DFT results

1. full-Heusler MnCo2Ge, (001) biaxial strain, ε = -1.5%: PBEsol+SOC net magnetic moment μ 1.25 Bohr magnetons per atom [measured: unstrained MnCo2Ge (Fm-3m): saturation moment per atom 1.272 μB (polycrystal, saturation magnetisation from M-H loops at 5 K)]
2. Fe4IrPdGe2 (space group P-4m2, #115): r²SCAN net magnetic moment μ 1.32 Bohr magnetons per atom